{"formula": "TaMoN2", "sg": "#164", "case": "(10-10) facet, slab thickness = 10.0 Å", "xc": "PBE", "specific surface energy [J/m2]": 1.95}
{"formula": "Sn2CGe", "sg": "#160", "xc": "PET-OMat-S (machine-learned potential)", "elastic stiffness coefficient c44 [GPa]": 31.21}
{"formula": "rock-salt ScS", "sg": "#225", "case": "(001) facet, slab thickness = 7.7 Å", "xc": "PBE", "remark": "doubtful: it includes the strain energy of another functional's geometry", "specific surface energy [J/m2]": 0.40}
{"formula": "Na3CaYSe4", "sg": "#215", "case": "neutral antisite calcium on the yttrium sublattice, supercell size: 36 atoms", "xc": "PBEsol", "remark": "doubtful: the moment doesn't fit the electron count, so bands are partly filled on this k-mesh", "calculated largest energy gap near the Fermi level [eV]": 2.442, "calculated E_LUMO − E_HOMO [eV]": 0.000}
{"formula": "ZrO2", "sg": "P42/nmc", "case": "(100) surface, 3.6 Å film", "xc": "PBE", "valence band maximum below the vacuum level [eV]": 6.12}
{"formula": "cubic perovskite YAlO3", "sg": "Pm-3m", "xc": "PBE", "average volume per atom [A^3/atom]": 10.3, "measured": "YAlO3 (P63/mmc): volume = 12.34 Å³/atom (diffraction)"}
{"formula": "Pb3SeTe2", "sg": "P-3m1", "case": "(10-10) surface, 3.9 Å film", "xc": "PBE", "valence band maximum below the vacuum level [eV]": 4.14}
{"formula": "ordered AlAs0.75Sb0.25", "sg": "#6", "xc": "PBE", "average volume per atom [A^3/atom]": 25.0}
{"formula": "Ga3Al3P2N4", "sg": "#8", "xc": "HSE06@PBE", "calculated largest energy gap near the Fermi level [eV]": 3.370, "calculated E_LUMO − E_HOMO [eV]": 3.370}
{"formula": "LiCu3", "sg": "#139", "case": "(100) facet, slab thickness = 9.1 Å", "xc": "PBE", "work function φ [eV]": 3.75}
{"formula": "CsO2", "sg": "I4/mmm", "case": "neutral Cs vacancy, under -2% of biaxial strain in the (001) plane, 24-atom cell", "xc": "r²SCAN+SOC", "mean density of states in a window of roughly ±0.4 eV centred on EF [states/eV per atom]": 1.475}
{"formula": "ZnSiP2", "sg": "#156", "xc": "PBEsol", "lattice constant a [angstrom]": 3.747, "cell length c [angstrom]": 6.214, "density [g cm⁻³]": 3.415, "average distance from each atom to its closest neighbor [angstrom]": 2.252, "separation of the closest pair of atoms [angstrom]": 2.189, "measured": "ZnSiP2 (I-42d): density = 3.39 g/cm³ (X-ray)"}
{"formula": "CuAu-ordered In0.5Ga0.5Sb", "xc": "PBE", "average volume per atom [A^3/atom]": 33.7}
{"formula": "HfTaC2", "sg": "P4/mmm", "case": "F substituting for C (next to 2 Hf and 4 Ta), 1 in 16", "xc": "r2SCAN", "lattice constant a [angstrom]": 3.236, "cell length c [angstrom]": 4.529, "mean dopant–neighbour distance over the 6 closest atoms [angstrom]": 2.474, "relative variation of the volume per atom [%]": 1.295}
{"formula": "alpha-quartz SiO2", "sg": "#154", "case": "(0001) facet, slab thickness = 10.9 Å", "xc": "rSCAN", "remark": "doubtful: it includes the strain energy of another functional's geometry", "specific surface energy [J/m2]": 2.56, "measured": "SiO2 (quartz, P3121): mean surface energy = 0.78 J/m² (powder)"}
{"formula": "CaGa2", "sg": "#194", "case": "(10-10) facet, slab thickness = 11.7 Å", "xc": "LDA", "remark": "doubtful: the cells may differ in a second way, such as a distortion that only some of them made, so their differences needn't come from the stated change", "specific surface energy [J/m2]": 1.50}
{"formula": "ordered Si0.75Ge0.25", "sg": "#5", "xc": "PBEsol", "average volume per atom [A^3/atom]": 18.4}
{"formula": "ordered Ti0.5Zr0.5N", "sg": "#123", "case": "(110) facet, slab thickness = 6.6 Å", "xc": "optB88-vdW", "remark": "doubtful", "mean density of states in a window of roughly ±0.2 eV centred on EF [states/eV per atom]": 0.471}
{"formula": "ordered W0.6Mo0.4N", "sg": "#8", "case": "neutral boron interstitial, 30-atom supercell, referenced to the pure elements", "xc": "PET-MAD-S 1.6 (machine-learned potential)", "ΔEf [eV]": 3.07}
{"formula": "fcc Li", "case": "(001) facet, slab thickness = 15.1 Å", "xc": "revPBE", "specific surface energy [J/m2]": 0.45}
{"formula": "AlBNP", "sg": "#187", "xc": "HSE06", "calculated energy gap [eV]": 0.48}
{"formula": "TiSb2", "sg": "#140", "case": "(101) facet, slab thickness = 4.3 Å", "xc": "LDA", "mean density of states in a window of roughly ±0.2 eV centred on EF [states/eV per atom]": 0.940}
{"formula": "TaNbS2Te2", "case": "two-dimensional crystal", "xc": "PBE+rVV10L", "remark": "doubtful", "work function φ [eV]": 5.11}
{"formula": "YAlGe", "sg": "Cmcm", "case": "(100) surface, 8.1 Å film", "xc": "PBE", "mean density of states in a window of roughly ±0.2 eV centred on EF [states/eV per atom]": 0.455}